First-principles data

* Cs2Rb2AuBr3 in Cmmm: PET-MAD-S 1.6+D3(BJ) (machine-learned potential) average volume per atom 43.9 Å^3/atom
* SrCa5P3At3 in Cm, 1.5 GPa: r2SCAN meta-GGA first-shell P bond distance (max.) 2.973 angstrom, (V − V0)/V0 -3.983 %
* GaAl3N4 in P-43m: DFT (PBEsol) (remark: without LO-TO splitting) top zone-centre optical mode 703 cm-1
* antifluorite lithium telluride, -1.5% isotropic strain within the (001) plane: r2SCAN+D3(BJ) average volume per atom 21.8 Å^3/atom [measured: unstrained Li2Te (Fm-3m): volume = 22.93 Å³/atom (diffraction)]
* In2GaAlAs2P2 in Cm: DFT (PBEsol) largest normal-mode wavenumber at the simulation cell's Brillouin-zone center 399.8 cm-1, formation energy referenced to the Cm phases of In2GaAlAs4 and In2GaAlP4 4.868 meV per atom
* CoNi3Al2 in P2/m: r2SCAN meta-GGA (remark: without LO-TO splitting) top zone-centre optical mode 357 cm-1
* Sr4CdO5 in I4/mmm: MACE-MPA-0 (machine-learned potential) c44 54.31 GPa, Poisson's ratio (Voigt–Reuss–Hill average) 0.237, polycrystalline longitudinal sound velocity 5.505 km/s, transverse wave speed cT in a polycrystalline solid 3.231 km/s, Debye temperature from elastic constants 416.5 K
* Ti2NbAl3 in P-3m1: DFT-LDA heat of formation -0.28 eV atom⁻¹
* Ti3Ta2NbCu3Ru3 in Cmm2: HSE06 hybrid DFT (remark: without LO-TO splitting) top zone-centre optical mode 297 cm-1
* In5GaAs2P2Sb2 in C2: r2SCAN meta-GGA density 5.330 g/cm³, average nearest-neighbour interatomic distance 2.563 angstrom, a 18.32 angstrom, b-axis length 6.116 angstrom, c-axis lattice parameter 6.114 angstrom, β (conventional cell) 90.12 deg
* In4NPAs2 in P3m1: WC (remark: doubtful: it includes the strain energy of another functional's geometry) heat of formation 0.00 eV atom⁻¹
* wurtzite CdSe in P63mc: HSE06 hybrid DFT computed band-gap energy 1.56 eV [measured: band gap = 1.74 eV (α, 298 K)]
* GaAl2P3 in I-4m2, 1 GPa: DFT (PBEsol) (remark: without LO-TO splitting) top zone-centre optical mode 453 cm-1
* HfNbFe in Imma: HISS computed band-gap energy 0.00 eV
* InScGe2O7 in C2: DFT (PBEsol) average volume per atom 12.7 Å^3/atom
* CuPdAs in F-43m: PET-OMat-S (machine-learned potential) Voigt–Reuss–Hill shear modulus 17.42 GPa, Hill-averaged Young's modulus 49.50 GPa, c11 118.0 GPa, c12 97.28 GPa, c44 24.69 GPa, Poisson's ratio (Voigt–Reuss–Hill average) 0.421